CuSc2H (I-4m2) was studied in r2SCAN, where its formation energy per atom equals -0.4 eV per atom. Within r2SCAN, antiperovskite Sc3AlC (Pm-3m) is found to have an atomic volume of 18 Å³/atom. Within Boltzmann equation in PET-MAD, on a structure that the potential relaxed and DFT didn't, CuLiO (I4/mmm) (temperature: 300) is found to have a MLIP-BTE ⟨κ_lat⟩ at 300 K of 9.00 W m⁻¹ K⁻¹, a lattice thermal conductivity along the most conductive direction at 300 K from the Boltzmann transport equation with a machine-learned potential of 9.96 W m⁻¹ K⁻¹, a lowest directional lattice thermal conductivity at 300 K from the Boltzmann transport equation with a machine-learning interatomic potential of 7.08 W m⁻¹ K⁻¹, a κL,max/κL,min at 300 K (MLIP, BTE) of 1.41, an isotopically pure mean κL at 300 K (MLIP, BTE) of 9.16 W m⁻¹ K⁻¹ and a mode-averaged relative phonon linewidth ⟨Γ/ω⟩ (MLFF + BTE, 300 K) of 1.9 %. Au2GeS3 (Cmc21) was studied in HSE06, where its calculated min. direct gap equals 1.41 eV. Zn4Sb2S7 (Cm) was studied in r²SCAN+rVV10, where its formation energy per atom equals -0.6 eV per atom. NbNa3O4 (P6_3mc) was studied in r2SCAN, where its formation energy per atom equals -2.4 eV per atom. Zr2HCl6 (Amm2) was studied in optB86b-vdW, where its crystallographic density Dx equals 3.02 g/cm3, its formation energy with respect to competing phases equals 79 meV per atom and its total DOS at the Fermi energy equals 0.12 per eV per atom. TlC4N3 (P-1) was studied in HSE06, where its calculated min. direct gap equals 4.02 eV. PdLi2H3 (Immm) was studied in r2SCAN, where its total magnetic moment per atom equals 0.0 μB per atom. Al2RhLi (Fm-3m) (wavelength: 633, thickness: 10) was studied in PBEsol, where its b* (yellowness/blueness) equals 3, its CIELAB chroma C*ab equals 21, its total solar absorptance of a smooth, flat surface equals 31 %, its daylight transmittance at a film thickness of 10 nm equals 58 %, its width of the spectral range with hyperbolic behavior equals 0.00 eV and its reflectance difference between polarizations at 633 nm equals 0 points. Within r²SCAN+rVV10, an upper bound, NbLi2NaSe4 (I-42m) is found to have a stabilisation energy of the polar phase relative to the non-polar reference of 0.0 meV per atom and a ferroelectric switching barrier of 0.0 meV per atom. Within PBEsol, ReTi3B6 (Amm2) is found to have a PBEsol temperature derivative of pressure at constant volume and 300 K of 4.74 MPa/K. half-Heusler BiPdLu was studied in r2SCAN, where its formation energy per atom equals -1.0 eV per atom. GaLaSi (P-6m2) was studied in r2SCAN, where its formation energy per atom equals -0.8 eV per atom. Within Slack's formula on r²SCAN's elastic constants, HoLaO2Te (I4mm) is found to have a phonon thermal conductivity at T = 300 K (Slack model) of 3.4 W m⁻¹ K⁻¹. emplectite (CuBiS2) was studied in r²SCAN+D4, where its CBM effective mass equals 0.59 m₀. Within r2SCAN, Zn2Cu3Ca (Amm2) is found to have a width of the spectral range with hyperbolic behavior of 0.00 eV, a CIELAB chroma C*ab of 17, a CIE L* of 89, an a* (CIE 1976 L*a*b*) of -1, a b* (yellowness/blueness) of 17 and a smallest principal value of ħω_p of 5.83 eV. Within r²SCAN+D4, Bi2OS2 (C2/m) is found to have a calculated min. direct gap of 1.62 eV. Experimentally, Bi2OS2 (tetragonal layered, CeOBiS2 type, P4/nmm) has a band gap of 0.99 eV (powder, diffuse reflectance). InReSc2 (P4/mmm) was studied in r2SCAN, where its formation energy per atom equals -0.3 eV per atom. KIr2As2 (I4/mmm) was studied in r2SCAN, where its minimum over directions of the r2SCAN phonon-limited resistivity ρ at 300 K equals 21.67 μΩ cm, its maximum-to-minimum directional resistivity ratio from the r²SCAN functional equals 5.89, its phonon-limited resistivity at 77 K from the Ziman formula (r2SCAN) equals 5.42 μΩ cm, its r2SCAN phonon-limited TCR at 300 K equals 0.354 % per K, its Drude momentum relaxation time at T = 300 K calculated with r²SCAN equals 13.9 fs and its unscreened plasma frequency ωp from the r²SCAN functional equals 3.43 eV. GaSrN (P4/nmm) was studied in r2SCAN, where its smallest principal value of ħω_p equals 2.00 eV, its total solar absorptance of a smooth, flat surface equals 59 %, its Q_LSP (−ε′/ε″) at 633 nm equals 0.00, its optical reflectance for 633 nm light equals 38 % and its daylight transmittance at a film thickness of 10 nm equals 62 %. Within r2SCAN, NbHfInN4 (Ima2) is found to have a total (electronic + ionic) dielectric constant of 44. Within r2SCAN, CdBaLi2Sb2 (P3m1) is found to have a calculated band gap of 0.7 eV. MgTlAs (R-3m) was studied in HSE06, intrinsic part, bands filled at 300 K, where its spin-Hall conductivity (SHC) at the HSE06 level equals 11 ħ/e S/cm and its SHC for spin along the spin-current direction (HSE06) equals 4 ħ/e S/cm. Within vdW-DF3-opt2, SnNaP (P6_3mc) is found to have a total magnetic moment per atom of 0.0 μB per atom. Within Boltzmann equation in PET-OMAD (on a structure that the potential relaxed and DFT didn't), ZrO2 (Pca2_1) (temperature: 300) is found to have a MLIP-BTE ⟨κ_lat⟩ at 300 K of 8.40 W m⁻¹ K⁻¹, a lattice thermal conductivity along the most conductive direction at 300 K from the Boltzmann transport equation with a machine-learned potential of 8.70 W m⁻¹ K⁻¹, a lowest directional lattice thermal conductivity at 300 K from the Boltzmann transport equation with a machine-learning interatomic potential of 7.80 W m⁻¹ K⁻¹, a κL,max/κL,min at 300 K (MLIP, BTE) of 1.12, an isotopically pure mean κL at 300 K (MLIP, BTE) of 8.40 W m⁻¹ K⁻¹ and a mode-averaged relative phonon linewidth ⟨Γ/ω⟩ (MLFF + BTE, 300 K) of 1.9 %. When ZrO2 (phase not stated) is measured, the thermal conductivity is 1.98 W/(m K) (ceramic). Within r2SCAN, In3CuLi5 (P3m1) is found to have an atomic volume of 17 Å³/atom. AlThH2 (Cmcm) was studied in r²SCAN+rVV10, where its total magnetic moment per atom equals 0.0 μB per atom. H2Si2O (Pmmn) was studied in r²SCAN+rVV10, where its crystallographic density Dx equals 1.61 g/cm3, its formation energy with respect to competing phases equals 234 meV per atom and its cohesion energy equals 4.12 eV per atom. When H2Si2O (phase not stated) is measured, the density is 1.32 g/cm³ (293 K). Mg3P2 (P-3m1) was studied in HSE06, where its total magnetic moment per atom equals 0.0 μB per atom. YGaAl (P-6m2) was studied in LDA, where its total magnetic moment per atom equals 0.0 μB per atom. Within r2SCAN, TaHfB4 (P6/mmm) is found to have a square root of the Fermi-surface average of v_F² of 10.00 10⁵ m/s.